First-principles data

We ran r2SCAN+U on MnCoYO5 [P-1] and found that its heat of formation is -2.31 eV/atom.
We ran r2SCAN on Ga2Ni2Cr [Cmmm] and found that its heat of formation is -0.26 eV/atom.
We ran r2SCAN on Sn3AlMn2Si3 [Cmmm] and found that its heat of formation is -0.08 eV/atom.
We ran r2SCAN+U+rVV10 on Mn(O2)(OH)2·2H2O [P21/c] and found that its net magnetization is 0.00 μB/atom.
We ran r2SCAN+U with spin-orbit coupling on Li2Mn2S3O12 [Pbcn] and found that its canting angle is 0.13 ° and its net canted moment per magnetic ion is 0.011 μ_B.
We ran r2SCAN on Ag2Mo3Si5 [P4/nmm] and found that its heat of formation is -0.32 eV/atom.
We ran r2SCAN+rVV10 on FeY2S5 [P21] and found that its heat of formation is -1.68 eV/atom.
We ran r2SCAN on MoMg2O5 [P21/m] and found that its net magnetization is 0.00 μB/atom.
When Y4As2Se3 [Immm] is calculated with r2SCAN+rVV10, the net magnetization is 0.00 μB/atom.
We ran r2SCAN+U on MoCrF7 [P-1] and found that its maximum on-site magnetic moment is 2.40 μ_B, its volume magnetization μ_0M is 0.00 T and its ferromagnetic stabilization energy relative to the lowest competing magnetic order is -7 meV per magnetic atom.
When Au5Ti3Sr [C2/m] is calculated with r2SCAN, the density ρ is 11.72 g/cm³, the decomposition energy (negative if stable) is 91 meV atom⁻¹, the cohesive energy is 4.15 eV/atom and the DOS(E_F) is 0.56 per eV per atom.
We ran PBEsol against the same structure relaxed again on zinc-blende BN (compare: structure) and found that its ΔE (PBEsol) with respect to the trial's reported lower-lying structure is -29 meV atom⁻¹.
We ran diffusion Monte Carlo on cohesion (with LDA's fixed nodes, against r2SCAN) on MgBaK2I6 [Cmc21] and found that its DMC correction to E_coh is 0.06 eV/atom.
When PdH [Fm-3m] is calculated with r2SCAN+rVV10, the K_0 is 196 GPa. As measured, PdH (Fm-3m) has a bulk modulus of 159 GPa (X-ray diffraction to 100 GPa).
We ran r2SCAN+rVV10 on CuSn(OH)6 [P-1] and found that its G-modulus is 39 GPa and its Young's modulus is 100 GPa.
When Cs5Au5HgBi4 [P2/c] is calculated with HSE06, the computed band-gap energy is 1.70 eV.
When Hf3Mn2GaN [Fd-3m] (double counting: fixed, bands: r2scan, kelvin: 600) is calculated with r2SCAN+DMFT at 600 K with a fixed double counting, paramagnetic, the PM-state E_gap (DMFT) is 0.0 eV, the long-time μ_loc (DMFT) is 1.70 μ_B and the instantaneous on-site magnetic moment m_inst (DMFT) is 2.6 μ_B.
When Y3Ge [P21/m] is calculated with r2SCAN, the density ρ is 5.11 g/cm³, the cohesive energy is 4.52 eV/atom and the DOS(E_F) is 0.43 per eV per atom.
We ran r2SCAN+U on MoIrO6 [Pn-3] and found that its maximum on-site magnetic moment is 0.55 μ_B, its volume magnetization μ_0M is 0.00 T, its unsigned degree of spin polarisation at E_F is 0.00 % and its ferromagnetic stabilization energy relative to the lowest competing magnetic order is -65 meV per magnetic atom.
When W4HfC5(10-10) surface [P63/mmc] is calculated with r2SCAN, the work function is 4.54 eV.
When ScAsO4 [I41md] is calculated with r2SCAN, the r2SCAN-calculated ε_inf is 4.68.
When Cs2Ag2BeAs2 [C2/m] is calculated with r2SCAN, the computed band-gap energy is 2.25 eV.
We ran r2SCAN on the (110) surface of Mn3Ga [Pm-3m] and found that its surface energy is 1.67 J m-2.
When Ga2BaLi2Ge2 [R-3m] is calculated with r2SCAN, the density ρ is 5.04 g/cm³, the cohesive energy is 3.18 eV/atom and the DOS(E_F) is 0.093 per eV per atom.